compound & space group & system & expt. & method & remark & result \\
\hline
SrTe & P63/mmc & - & - & r2SCAN meta-GGA & - & lowest optical phonon frequency at Γ (imaginary shown as negative) 79.71 1/cm; average lattice thermal conductivity at 300 K 4.877 W/(m K); κ_lat ⊥ c at 300 K 4.485 W/(m K); lattice thermal conductivity κL along c at 300 K 5.660 W/(m K); average κL at 300 K (isotopically pure) 5.003 W/(m K) \\
CaZrO3 & R-3c & - & - & TM & - & reciprocal of the direction-averaged inverse hole effective mass 0.762 m_e \\
BaPbF6 & R-3 & - & - & BLYP & - & electron effective mass 0.78 m_e \\
ZrSi2 & Cmcm & at 12 GPa & ZrSi2 (Cmcm): a = 3.72, b = 14.76, c = 3.67 Å (diffraction, on the paper's own axes); ZrSi2 (orthorhombic, Cmcm) at ambient pressure: density = 4860 kg/m³ & r2SCAN meta-GGA & - & lattice constant a 3.609 Å; cell parameter along the b axis 14.29 Å; c-axis lattice parameter 3.596 Å; density 5.279 g cm⁻³; mean distance to the closest neighbouring atom 2.520 Å; shortest Si–neighbor distance in the first coordination shell 2.363 Å \\
LiTlS & P3m1 & sheared by +3.38% between the [0001] and [1-100] axes & - & DFT (PBEsol) & without LO-TO splitting & ω_max(Γ) 375 1/cm \\
HfPt3S8 & P-3m1 & - & - & r²SCAN+D3(BJ) & - & V/N 19.5 Å3/atom \\
Li2CuPS4 & I-4 & - & - & r2SCAN meta-GGA & - & formation energy per atom -0.86 eV per atom \\
MgSiF6 & Fm-3m & - & - & r2SCAN meta-GGA & - & lattice constant a 7.315 Å; density 2.823 g cm⁻³; mean distance to the closest neighbouring atom 1.722 Å \\
Heusler NbRu2Al & - & +0.5% strain applied along the [111] axis & - & HSE06 hybrid DFT & - & strain energy 0.417 meV atom⁻¹; longitudinal stress in uniaxial tension (+) or compression (−) 1.847 GPa \\
Ba5Mg & P-62m & - & - & r2SCAN meta-GGA & - & electronic density of states near the Fermi level (within about 0.2 eV) 1.307 states/eV per atom; polarization-averaged intraband plasma energy 1.720 eV; Drude plasma frequency for light polarized in the basal plane 1.822 eV; Drude plasma frequency for light polarized along c 1.496 eV; bulk resistivity × MFP, directional mean 42.75 10⁻¹⁶ Ω m²; ρλ figure of merit for basal-plane transport 40.93 10⁻¹⁶ Ω m² \\
RuPt & Pm-3m & - & - & r²SCAN+rVV10 & - & electronic density of states near the Fermi level (within about 0.2 eV) 1.338 states/eV per atom; Fermi-surface average of vF 4.271 10⁵ m/s \\
Si2GeO6 & Cc & - & - & r2SCAN meta-GGA & - & formation energy per atom -2.59 eV per atom \\
GaAl4P2As3 & I-4m2 & - & - & PET-OMat-S (machine-learned potential) & - & formation energy per atom -0.49 eV per atom \\
LiZnAsO4 & I-4 & - & - & AM05 & - & lowest optical phonon frequency at Γ (imaginary shown as negative) 154.6 1/cm \\
Mg3HfZr2N6 & C2/m & - & - & r2SCAN meta-GGA & - & reciprocal of the direction-averaged inverse hole effective mass 0.497 m_e; highest Gamma-point phonon wavenumber of the calculated cell 648.1 1/cm \\
Cd3Pt4Al & I4/mmm & - & - & DFT (PBEsol) & - & lowest optical phonon frequency at Γ (imaginary shown as negative) 67.18 1/cm \\